| formula | symmetry | system | experiment | functional | remark | result |
|---|---|---|---|---|---|---|
| B1 InN | - | - | InN (P63mc): volume = 15.39 Å³/atom (diffraction) | GFN1-xTB (tight binding) | - | mean atomic volume 14.3 A^3/atom |
| CdMgBr2I2 | Pmm2 | +3.6% shear strain between [010] and [001] | - | PBE+D3(BJ) | - | calculated Eg^dir 2.407 eV |
| Bi2ScFeO6 | R3 | biaxial ε∥ = +3%, (11-20) plane | - | PET-OMat-S (machine-learned potential) | - | strain energy per atom 11.10 meV per atom; average of the two in-plane principal stresses (tension taken as positive) 4.218 GPa |
| GaAlAsSb | P3m1 | biaxial ε∥ = +1%, (0001) plane | - | DFT (PBEsol) | - | strain energy per atom 2.093 meV per atom; average of the two in-plane principal stresses (tension taken as positive) 1.359 GPa |
| Nb4AlN5 | C2/m | biaxial ε∥ = -3%, (100) plane | - | DFT (PBE) | - | average DOS within approximately ±0.2 eV of the Fermi level 0.328 states/eV per atom; average of the two in-plane principal stresses (tension taken as positive) -13.45 GPa |
| MoSeTe | P-6m2 | +0.75% uniaxial strain along [1-100] | - | GW (G₀W₀@PBE) | - | calculated Eg^dir 0.969 eV |
| Mg2CdSn2S5 | I4/mmm | - | - | PET-OMat-S (machine-learned potential) | - | ΔHf -0.78 eV/atom |
| Na2CoNiO4 | P-3m1 | - | - | rSCAN | - | net magnetization 0.52 μ_B/atom |
| KNaFeF4 | Amm2 | - | - | r2SCAN meta-GGA | - | net magnetization 0.00 μ_B/atom |
| VReSe2S2 | - | sheet, -1% uniaxial strain in its plane, at right angles to a shortest lattice vector | - | DFT (PBE) | - | resulting in-plane strain in the transverse direction 0.237 % |
| Pb2HgH6 | I4/mmm | - | - | r2SCAN meta-GGA | - | mean atomic volume 12.6 A^3/atom |
| AgIn | P3m1 | - | - | revPBE | doubtful | average DOS within approximately ±0.2 eV of the Fermi level 0.321 states/eV per atom |
| InGaPSb | P3m1 | biaxial ε∥ = -2.4%, (0001) plane | - | DFT-LDA | - | strain energy per atom 14.07 meV per atom; average of the two in-plane principal stresses (tension taken as positive) -3.703 GPa |
| GeSi3O8 | P3 | at p = 1.5 GPa | - | GLLB-SC | - | electron effective mass m* 0.72 mₑ |
| CaMg2I6 | - | sheet | - | PW91 | - | ionization energy 6.46 eV |
| wurtzite GaAs | - | - | GaAs (F-43m): volume = 22.59 Å³/atom (diffraction) | PBE+D3(BJ) | - | mean atomic volume 23.2 A^3/atom |